Computed values

LDA run on CoPdGe2 (space group Pmn21), +3% uniaxial strain along [100], other dimensions held finished: density of states within about 0.2 eV of the Fermi level = 0.401 states/eV per atom, energy relative to the unstrained cell = 7.298 meV/atom, uniaxial stress, positive in tension = 5.192 GPa
r2SCAN run on HfTaO4 (space group No. 115) finished: density of states within about 0.2 eV of the Fermi level = 0.695 states/eV per atom
PBEsol run on LuZrNbAl (space group Pmm2) finished: density of states within about 0.2 eV of the Fermi level = 1.339 states/eV per atom, mean Fermi velocity = 2.531 10⁵ m/s
PBEsol run on Hf2Mo2CN (space group Cmmm), +2% biaxial strain in the (010) plane finished: density of states within about 0.2 eV of the Fermi level = 0.643 states/eV per atom, energy relative to the unstrained cell = 15.72 meV/atom, mean in-plane stress, positive in tension = 8.917 GPa
WC run on C54 titanium disilicide (space group No. 70) finished: density of states within about 0.2 eV of the Fermi level = 0.365 states/eV per atom
PBEsol run on SnSi4C2Ge3 (space group Cm), -2% uniaxial strain along [001] finished: density of states within about 0.2 eV of the Fermi level = 0.067 states/eV per atom, energy relative to the unstrained cell = 4.882 meV/atom, uniaxial stress, positive in tension = -4.504 GPa
PBEsol run on CuAlSn (space group No. 107) finished: density of states within about 0.2 eV of the Fermi level = 0.371 states/eV per atom, mean Fermi velocity = 11.63 10⁵ m/s
PBE run on TaSiC2 (space group No. 156) finished: density of states within about 0.2 eV of the Fermi level = 0.221 states/eV per atom
LDA run on C15 yttrium dialuminide finished: density of states within about 0.2 eV of the Fermi level = 0.603 states/eV per atom
PBEsol run on tantalum phosphide (space group No. 187) finished: density of states within about 0.2 eV of the Fermi level = 0.144 states/eV per atom
PBE run on YTiO3 (space group Pm-3m), on the lattice of YAlO3 finished: density of states within about 0.2 eV of the Fermi level = 0.304 states/eV per atom
PBE run on cubic zirconium nitride finished: density of states within about 0.2 eV of the Fermi level = 0.337 states/eV per atom, mean Fermi velocity = 10.11 10⁵ m/s, shear modulus (Hill average) = 147.8 GPa, Young's modulus (Hill average) = 370.6 GPa, elastic constant C11 = 528.9 GPa, elastic constant C12 = 111.2 GPa [observed: shear modulus 157 GPa (cubic rocksalt), Young's modulus 510 GPa (fcc), C11 471 GPa (295 K, neutron scattering), C12 88 GPa (295 K, neutron scattering)]
PBEsol run on Ta3Se2S4, sheet finished: density of states within about 0.2 eV of the Fermi level = 0.764 states/eV per atom
revTPSS run on hcp ruthenium finished: density of states within about 0.2 eV of the Fermi level = 0.776 states/eV per atom, mean Fermi velocity = 6.920 10⁵ m/s
PBE run on ZrHfN2 (space group No. 187) finished: density of states within about 0.2 eV of the Fermi level = 0.272 states/eV per atom
PBE run on bcc Fe (space group Im-3m) finished: density of states within about 0.2 eV of the Fermi level = 0.966 states/eV per atom, mean Fermi velocity = 3.999 10⁵ m/s, spin polarisation near the Fermi level = 46.27 %, shear modulus (Hill average) = 84.31 GPa, Young's modulus (Hill average) = 221.4 GPa, elastic constant C11 = 287.2 GPa [observed: shear modulus 81.6 GPa (293 K, soft), Young's modulus 210 GPa (welded), C11 237 GPa (bcc, 250 K)]
RPBE run on NiCu2Zn (space group No. 123), -1% (001) biaxial strain finished: density of states within about 0.2 eV of the Fermi level = 0.310 states/eV per atom, mean Fermi velocity = 5.813 10⁵ m/s, energy relative to the unstrained cell = 1.432 meV/atom, mean in-plane stress, positive in tension = -1.737 GPa
PBE run on SiSn (space group P3m1), +1% biaxial strain in the (11-20) plane finished: density of states within about 0.2 eV of the Fermi level = 0.160 states/eV per atom, energy relative to the unstrained cell = 1.776 meV/atom, mean in-plane stress, positive in tension = 1.009 GPa
LDA run on ReTcO6 (space group No. 123) finished: density of states within about 0.2 eV of the Fermi level = 0.250 states/eV per atom
WC run on Hg2Sn2SeTe3 (space group P4/mmm) finished: density of states within about 0.2 eV of the Fermi level = 0.339 states/eV per atom
r2SCAN run on TiNbSe2Te2 (space group Pm) finished: density of states within about 0.2 eV of the Fermi level = 0.522 states/eV per atom
PBEsol run on Sr2Mn2O5 (space group No. 123), ferromagnetic configuration finished: density of states within about 0.2 eV of the Fermi level = 0.120 states/eV per atom, spin polarisation near the Fermi level = 42.21 %, largest spin moment on one atom = 2.760 μB [observed: Sr2Mn2O5 (Pbam): ordered moment 3.44 μB (for Mn, 20 K, neutron powder diffraction)]
PBE run on Fe2Pt2Cu3 (space group I4/mmm), on the lattice of Fe2Pt2Ni3 finished: density of states within about 0.2 eV of the Fermi level = 0.560 states/eV per atom, spin polarisation near the Fermi level = -32.68 %, largest spin moment on one atom = 2.729 μB
r2SCAN run on FePtNi (space group No. 107) (remark: doubtful) finished: density of states within about 0.2 eV of the Fermi level = 0.554 states/eV per atom, spin polarisation near the Fermi level = -52.07 %
LDA run on Fe3CoB2 (space group No. 42), -1.6% (010) biaxial strain finished: density of states within about 0.2 eV of the Fermi level = 0.820 states/eV per atom, spin polarisation near the Fermi level = -1.44 %, largest spin moment on one atom = 1.611 μB, energy relative to the unstrained cell = 7.452 meV/atom, mean in-plane stress, positive in tension = -9.028 GPa
LAK run on ZrTi3Si4 (space group No. 47) finished: density of states within about 0.2 eV of the Fermi level = 0.479 states/eV per atom
PBE run on Zr3Mg (space group No. 221) finished: density of states within about 0.2 eV of the Fermi level = 1.111 states/eV per atom, mean Fermi velocity = 2.200 10⁵ m/s, Drude plasma energy (mean over directions) = 2.665 eV, resistivity times mean free path, ρλ (mean over directions) = 18.83 10⁻¹⁶ Ω m²
LDA run on SbB3N4 (space group No. 44), lattice fixed to that of AlB3N4 finished: density of states within about 0.2 eV of the Fermi level = 0.366 states/eV per atom
PBEsol run on MoReS4, sheet finished: density of states within about 0.2 eV of the Fermi level = 0.512 states/eV per atom
PBEsol run on Ba2CdGeO5 (space group Pmm2) finished: density of states within about 0.2 eV of the Fermi level = 0.151 states/eV per atom
PBEsol run on MnSnSe3 (space group No. 146), opposite spins on successive (0001) layers finished: density of states within about 0.2 eV of the Fermi level = 0.415 states/eV per atom, spin polarisation near the Fermi level = -31.34 %, largest spin moment on one atom = 3.959 μB
LDA run on Mn2NiAuSb2 (space group R3m), at 8 GPa finished: density of states within about 0.2 eV of the Fermi level = 0.412 states/eV per atom, spin polarisation near the Fermi level = -10.85 %, largest spin moment on one atom = 3.678 μB